Simulation summary

[PBE+rVV10L] Ag4PdNiSn2 (Pm), -2% biaxial strain in the (001) plane: near-Fermi-level density of states (DOS, window half-width ≈ 0.2 eV) = 0.405 states/eV per atom
[MACE-MPA-0 (machine-learned potential)] BaCaSn2O6 (P4/mmm): E_form = -2.28 eV atom⁻¹
[r2SCAN+rVV10] orthorhombic ScPdZn (Cmcm, orthorhombic): calculated bandgap energy = 0.00 eV
[DFT-LDA] tetragonal Ge₃C (P4̄m2, tetragonal): average volume per atom = 16.5 Å³/atom
[GGA-PBEsol] Cu2ZnSnO4 (P-3m1), -1% biaxial strain in the (0001) plane: strain along the (0001) plane normal = 0.702 %
[GGA-PBE] Na2H2SbBr (Pm): average Br-site bond length (5 nearest neighbors) = 3.088 Å
[LAK] rhombohedral Al₂InGaO₆ (R3, rhombohedral), at 4 GPa (remark: doubtful: the cell isn't fully relaxed): hole conductivity effective mass (directional harmonic mean) = 1.948 m_0
[EAM (force field)] orthorhombic Fe₂Pt₂PdNi₃ (Pmm2, orthorhombic), uniaxial strain ε = -4.5% along [001]: average volume per atom = 12.3 Å³/atom
[PET-OMat-S (machine-learned potential)] hexagonal RhCu (P6̄m2, hexagonal): minimum optical phonon frequency ω_min at the Γ point (imaginary modes negative) = 105.8 cm-1
[DFT-LDA] tetragonal TiMoPt₃Co₃ (P4̄m2, tetragonal), constrained to the TiMoRu₃Co₃ lattice: magnetic moment per atom = 0.00 Bohr magnetons per atom
[DFT-LDA] orthorhombic V₂O₅ (Pmmn, orthorhombic), uniaxial strain ε = +2% along [100]: a-axis lattice constant = 3.597 Å, cell parameter along the b axis = 11.52 Å, c = 3.946 Å, crystallographic density Dx = 3.696 g/cm3, average nearest-neighbor distance = 1.696 Å, shortest O–neighbor distance in the first coordination shell = 1.592 Å [lab value: V2O5 (alpha, orthorhombic layered, Pmmn): a = 11.512, b = 4.371, c = 3.564 Å (Pmnm setting, X-ray diffraction, on the paper's own axes); unstrained V2O5 (rhombic, Pmmn): density 3.357 g/cm³ (291 K)]
[DFT-LDA] tetragonal AlNbO₄ (P4̄m2, tetragonal): average volume per atom = 9.6 Å³/atom
[PBE+D3(BJ)] trigonal MoReS₃Se (P3m1, trigonal): E_form = -0.61 eV atom⁻¹
[PET-OMat-S (machine-learned potential)] hcp Y, uniaxial strain ε = +0.75% along [112̄0]: average volume per atom = 33.0 Å³/atom [lab value: unstrained Y (P63/mmc): volume 33.18 Å³/atom (diffraction)]
[GGA-PBE] c-BP, uniaxial strain ε = +1.5% along [111]: a-axis lattice constant = 4.568 Å, crystallographic density Dx = 2.913 g/cm3, average nearest-neighbor distance = 1.973 Å, shortest B–neighbor distance in the first coordination shell = 1.973 Å, maximum distance from B to its first-shell neighbors = 1.993 Å, average lateral strain = -0.122 % [lab value: unstrained BP (F-43m): density 2.89 g/cm³; unstrained BP (sphalerite, F-43m): a = 4.538 Å (298 K, low-temperature form)]
[GGA-PBEsol] AuIn2Sb2 (C2/c): average volume per atom = 24.5 Å³/atom